According to DFT (r2SCAN), tetragonal CdLiSb2 (space group P4/mmm, #123) has a net moment of 0.00 μB per atom.

According to r²SCAN with independent particles and HSE06's gap, γ-Si3N4 (space group Fd-3m) (gap: HSE06, wavelength: 589, thickness: 500) has a spread of the onset of absorption between polarisations of 0.00 eV, an absorption coefficient at 589 nm of 0.00 per μm, an electronic permittivity by independent particles of 4.65 and a Abbe number of 58.4. Measurements on Si3N4 (P63/m) find an electronic permittivity of 4.

At the r²SCAN+rVV10 level, tetragonal PbCa3F4 (space group P4/mmm, #123) shows a net moment of 0.00 μB per atom.

At the hybrid DFT (HSE06) level, rhombohedral Bi2LiSbO6 (space group R3, #146) (remark: without LO-TO splitting) shows a top optical phonon of 675 cm⁻¹.

According to hybrid DFT (HSE06), orthorhombic CuLiKF5 (space group Amm2, #38) has a theoretical least direct gap of 2.30 eV and a density of 3.15 g/cm³.

At the hybrid DFT (HSE06) level, Ruddlesden-Popper Sr2TiO4 (space group I4/mmm) shows a volume of 13.5 Å³ per atom. In the lab, Sr2TiO4 (I4/mmm) shows a volume of 13.58 Å³/atom (diffraction).

According to r²SCAN+rVV10, monoclinic La2AsO4N3 (space group C2/m, #12) has an energy of formation of -2.06 eV per atom.

At the DD-RSH-CAM with spin-orbit coupling level, monoclinic KBr2Cl (space group P21/m, #11) shows a theoretical band gap of 3.98 eV.